Computed values

| Crystal | Symmetry | Case | Method | Atomic volume [A^3/atom] | expt. |
|---|---|---|---|---|---|
| RbBr | P63/mmc | - | DFT (PBE) | 53.2 | RbBr (Fm-3m): volume = 40.65 Å³/atom (diffraction) |
| Sc2MgCdGa2O8 | Pm | - | DFT (PBEsol) | 11.8 | - |
| BaEu2Zr2Te7 | Cccm | - | PBE+U | 36.7 | - |
| Ga2AlN3 | Immm | -3% uniaxial strain along [100] | PET-MAD-S 1.6 (machine-learned potential) | 8.8 | - |
| CuGaW2O8 | P2 | +1% equibiaxial strain in (010) | DFT (PBE) | 11.2 | - |
| stranskiite (CuZn2As2O8) | - | - | MACE-MPA-0 (machine-learned potential) | 12.8 | volume = 12.06 Å³/atom (diffraction) |
| W2MoS6 | P3m1 | -3% equibiaxial strain in (0001) | DFT-LDA | 16.3 | - |
| hexagonal Gd2O3 | P-3m1 | +2% biaxial strain in the (0001) plane | PET-OMat-S (machine-learned potential) | 14.7 | unstrained Gd2O3 (Ia-3): volume = 15.70 Å³/atom (diffraction) |
| 3C-SiC | - | +1.5% equibiaxial strain in (111) | GFN1-xTB (tight binding) | 11.5 | unstrained SiC (F-43m): volume = 10.35 Å³/atom (diffraction) |
| Ru5Rh | Pmm2 | -1% equibiaxial strain in (001) | PET-OMat-S (machine-learned potential) | 13.6 | - |
| In8P7As | Cm | - | GFN1-xTB (tight binding) | 26.8 | - |
| BaCaMg4As4 | P2/m | -2.4% equibiaxial strain in (001) | DFT (PBEsol) | 24.0 | - |
| AgCuSe | Cmcm | - | PBEsol+U | 19.2 | AgCuSe (Pmmn): volume = 17.57 Å³/atom (diffraction) |
| MnSbO3 | P4mm | - | rev-vdW-DF2 | 12.3 | - |
| rutile SnO2 | P42/mnm | +0.8% equibiaxial strain in (001) | r2SCAN meta-GGA | 12.2 | unstrained SnO2 (P42/mnm): volume = 11.97 Å³/atom (diffraction) |
| RbLiTa2O6 | Fm-3m | at 5 GPa | PET-OMat-S (machine-learned potential) | 12.6 | - |
| γ-TiH | P42/mmc | -1.2% biaxial strain in the (001) plane | r2SCAN meta-GGA | 9.8 | - |
| V2BiO6 | P42/mnm | - | PBE+U | 12.0 | - |
| FeB-type YNi | - | +0.75% equibiaxial strain in (100) | SevenNet-0 (machine-learned potential) | 20.3 | unstrained YNi (Pnma): volume = 20.34 Å³/atom (diffraction) |
| GaAl2 | I4/mmm | uniaxial strain ∥ [100]: -1.6% | PET-OMat-S (machine-learned potential) | 17.0 | - |
| Ti3CoPd2Ge3 | Amm2 | -0.5% uniaxial strain along [100] | DFT (PBE) | 15.2 | - |
| MgGePb2N4 | Fmm2 | - | DFT (PBEsol) | 15.5 | - |
| Si2CGe | P3m1 | P = 8 GPa | PET-OMAD-S (machine-learned potential) | 13.5 | - |
| GeS | P63/mmc | - | DFT-LDA | 18.9 | GeS (Pnma): volume = 20.48 Å³/atom (diffraction) |
| Mo2Re2ZnAl | Cm | +2.4% biaxial strain in the (100) plane | PET-OMAD-S (machine-learned potential) | 14.7 | - |
| Al6P5As | P3m1 | at 3 GPa | PET-OMAD-S (machine-learned potential) | 20.1 | - |
| TiMoCSn | Pmm2 | P = 1.5 GPa | DFT (PBEsol) | 17.1 | - |
| B1 MgO | - | - | r2SCAN+rVV10 | 9.2 | volume = 9.33 Å³/atom (diffraction) |
| TaMoS2Se2 | P-6m2 | +2.4% equibiaxial strain in (0001) | DFT-LDA | 19.6 | - |
| TaNbSe3 | P21/m | at 4 GPa | DFT (PBE) | 19.5 | - |
| ScGaN2 | R3m | - | r2SCAN meta-GGA | 13.0 | - |
| Mn3FeNi12 | P4/mmm | - | PET-OMat-S (machine-learned potential) | 11.2 | - |